AuCu$_{2}$GeTe$_{4}$ (Fmm2, no. 42)
functional: DFT (LDA)
density of states within about 0.4 eV of the Fermi level: 0.441 states/eV per atom

AuPt$_{2}$ (Fd$\bar{3}$m, no. 227)
functional: EAM (force field)
volume: 16 Å³/atom

ordered Ti$_{0.75}$Zr$_{0.25}$Ru (C2/m, no. 12)
functional: DFT (PBEsol)
volume: 15 Å³/atom

TiCr5Al2 (P-4m2)
functional: PET-OMat-S (machine-learned potential)
elastic constant C44: 66.72 GPa
Poisson's ratio (Hill average): 0.263
longitudinal speed of sound in a polycrystal: 6.362 km/s
transverse speed of sound in a polycrystal: 3.606 km/s
elastic Debye temperature: 509.6 K

AgCuAlInSe4 (I-4)
functional: DFT (r2SCAN)
elastic constant C13: 52.01 GPa
elastic constant C33: 77.39 GPa
elastic constant C44: 27.33 GPa
Poisson's ratio (Hill average): 0.349
longitudinal speed of sound in a polycrystal: 4.089 km/s
transverse speed of sound in a polycrystal: 1.967 km/s

C$_{8}$H$_{8}$I$_{4}$ (P2$_{1}$/c, no. 14), fixed C$_{8}$H$_{8}$Br$_{4}$ cell
functional: PBEsol+D3
mean electron mass: 1.77 m_e

CsHgRbTe (F$\bar{4}$3m, no. 216)
functional: hybrid DFT (HSE06)
calculated band gap: 2.5 eV

ordered Sn$_{0.5}$Ge$_{0.5}$Se (P4/mmm, no. 123)
functional: DFT (r2SCAN)
density: 5.844 g/cm³
mean distance to the nearest neighbour: 2.915 Å

Al$_{3}$As$_{4}$In$_{3}$P$_{2}$ (Cm, no. 8)
functional: DFT (r2SCAN)
mean electron mass: 0.13 m_e

BN$_{5}$Sc$_{3}$Y (Imm2, no. 44)
functional: DFT (PBEsol)
calculated band gap: 0.2 eV

Cd$_{4}$S$_{5}$Sn (I4/mmm, no. 139)
functional: AM05
remark: doubtful: it includes the strain energy of another functional's geometry
energy of formation: -0.5 eV/atom

Br$_{3}$TlYb (Pm$\bar{3}$m, no. 221)
functional: r2SCAN+SOC
volume: 35 Å³/atom

niobium digermanide (NbGe$_{2}$) (I4/mmm, no. 139), +1.5% (001) biaxial strain
functional: MACE-MPA-0 (machine-learned potential)
energy relative to the unstrained cell: 6.644 meV/atom
mean in-plane stress, positive in tension: 4.287 GPa

Al$_{4}$CuRh$_{3}$ (P4/mmm, no. 123)
functional: MS1
density of states within about 0.2 eV of the Fermi level: 0.219 states/eV per atom

C$_{6}$CrMo$_{2}$NbW$_{2}$ (Cm, no. 8), -1.2% (001) biaxial strain
functional: hybrid DFT (HSE06)
density of states within about 0.4 eV of the Fermi level: 0.237 states/eV per atom
energy relative to the unstrained cell: 7.385 meV/atom
mean in-plane stress, positive in tension: -9.975 GPa

Mn$_{3}$O$_{6}$W (R$\bar{3}$, no. 148), -0.5% strain applied along the [11$\bar{2}$0] axis
functional: rSCAN
remark: not the ground state
largest spin moment on one atom: 4.482 μB
experimental value: unstrained Mn3O6W (Ni3TeO6-type, R3): ordered moment = 4.2 μB (for Mn, 5 K, neutron powder diffraction)

AlBiS (Cmc2$_{1}$, no. 36)
functional: PET-OMat-S (machine-learned potential)
energy of formation: -0.5 eV/atom

Pb2SnHgTe4 (P2/m)
functional: DFT (LDA)
remark: doubtful: it includes the strain energy of another functional's geometry
energy of formation: -0.2 eV/atom

Al$_{2}$Ni$_{3}$PdTi$_{2}$ (P3m1, no. 156), +2% strain applied along the [1$\bar{1}$00] axis
functional: vdW-DF2
density of states within about 0.2 eV of the Fermi level: 0.757 states/eV per atom

Ge$_{2}$NiSeTe$_{2}$ (I4/mmm, no. 139)
functional: PET-OMat-S (machine-learned potential)
remark: not the ground state
bulk modulus: 46 GPa

Co$_{8}$Mn$_{4}$Pb$_{3}$Sn (Pm$\bar{3}$m, no. 221), -1.6% strain applied along the [001] axis
functional: DFT (PBEsol)
density of states within about 0.4 eV of the Fermi level: 0.510 states/eV per atom
spin polarisation near the Fermi level: 32.53 %
largest spin moment on one atom: 3.300 μB
energy relative to the unstrained cell: 1.467 meV/atom
uniaxial stress, positive in tension: -2.132 GPa

Sc5As4Te (Immm)
functional: PET-OMat-S (machine-learned potential)
shear modulus (Hill average): 50.05 GPa
Young's modulus (Hill average): 124.3 GPa
Poisson's ratio (Hill average): 0.242
longitudinal speed of sound in a polycrystal: 5.421 km/s
transverse speed of sound in a polycrystal: 3.162 km/s
elastic Debye temperature: 374.8 K

ordered NiBr$_{0.5}$Cl$_{1.5}$ (P$\bar{1}$, no. 2), P$\bar{1}$ configuration, 43% heteroatomic pairs
functional: r2SCAN+rVV10
volume: 21 Å³/atom

V2PdAuNi8 (P-4m2)
functional: MACE-MPA-0 (machine-learned potential)
shear modulus (Hill average): 89.19 GPa
Young's modulus (Hill average): 234.6 GPa
elastic constant C11: 339.4 GPa
elastic constant C12: 136.5 GPa
elastic constant C13: 161.1 GPa
elastic constant C33: 309.3 GPa

AsBaO$_{6}$Sb (P312, no. 149)
functional: SCAN
mean electron mass: 0.44 m_e

Cd$_{4}$SSb$_{2}$ (I4/mmm, no. 139)
functional: PBEsol+D3(BJ)
volume: 26 Å³/atom

LiO$_{6}$Ti$_{2}$Y (R3, no. 146), +1% strain applied along the [11$\bar{2}$0] axis
functional: PET-MAD-S 1.6 (machine-learned potential)
energy relative to the unstrained cell: 0.575 meV/atom
uniaxial stress, positive in tension: 1.442 GPa

Ag$_{2}$O$_{4}$Sc (I4$_{1}$/a, no. 88)
functional: LAK
remark: doubtful: the average over energy may be far from the value at the Fermi level itself, and can even change the other way
density of states within about 0.4 eV of the Fermi level: 0.507 states/eV per atom

ordered In$_{0.25}$Ga$_{0.75}$Te$_{0.5}$Se$_{0.5}$ (Cm, no. 8), -1% strain applied along the [010] axis
functional: rev-vdW-DF2
volume: 29 Å³/atom

Co$_{2}$Ni$_{3}$Ru$_{2}$ (Cmmm, no. 65), fixed Fe$_{2}$Co$_{2}$Ni$_{3}$ cell
functional: hybrid DFT (HSE06)
calculated band gap: 0.0 eV

chromium monoxide (CrO) (P4$_{2}$/mmc, no. 131), -0.8% (001) biaxial strain
functional: hybrid DFT (HSE06)
net moment: 0.0 μB/atom

C$_{7}$Si$_{4}$Ti$_{3}$ (R3m, no. 160), at 1.5 GPa
functional: DFT (r2SCAN)
lattice constant a: 3.157 Å
lattice constant c: 55.53 Å
density: 3.533 g/cm³
mean distance to the nearest neighbour: 1.923 Å
shortest distance from Si to its first shell of neighbours: 1.878 Å
longest distance from Si to its first shell of neighbours: 1.922 Å